Crystal  Space group  Case  Theory  Result  experiment
Mn2MoO6  P-1, triclinic  -  HSE06  maximum local magnetic moment 3.26 μ_B; Js 0.00 T; energy of the lowest non-ferromagnetic order relative to the ferromagnetic state -52 meV per magnetic atom  -
Mn2FeGa  Cmcm  -  r2SCAN  formation energy from the elements -0.11 eV/atom  -
Ba3NbAs3O  Pnma, orthorhombic  -  r2SCAN  formation energy from the elements -1.67 eV/atom  -
HfCo3  R-3m, rhombohedral  -  r2SCAN  calculated density 11.27 g/cm^3; ΔE vs. competing phases 50 meV/atom; cohesive energy Ec 5.33 eV/atom; electronic density of states at the Fermi level N(EF) 0.99 per eV per atom  -
Fe3Pd2Pt  P4/mmm, tetragonal  -  r2SCAN  formation energy from the elements -0.19 eV/atom  -
HfMnNiZn2Ge4  Amm2, orthorhombic  -  r2SCAN  formation energy from the elements -0.25 eV/atom  -
SrScZrN3  P63mc  -  r2SCAN  calculated density 5.46 g/cm^3; ΔE vs. competing phases 53 meV/atom; cohesive energy Ec 6.03 eV/atom  -
Fe3Pd  Fm-3m, cubic  -  r2SCAN  volume 12.9 Å^3/atom  Fe3Pd (Pm-3m): volume 13.91 Å³/atom (diffraction)
Pa2AlC2  Cmcm  -  r2SCAN  volume 16.8 Å^3/atom  -
LiAlMo4O8  F-43m, cubic  -  r²SCAN+U  theoretical smallest direct band-gap energy Eg,dir 2.90 eV  -
downeyite (SeO2)  -  spin polarisation off  r²SCAN+rVV10  volume 14.5 Å^3/atom  SeO2 (P42/mbc): volume 14.58 Å³/atom (139 K, diffraction)
GaNbO2  P-6m2, hexagonal  -  r2SCAN  calculated density 6.63 g/cm^3; ΔE vs. competing phases 74 meV/atom; cohesive energy Ec 5.76 eV/atom; electronic density of states at the Fermi level N(EF) 0.12 per eV per atom  -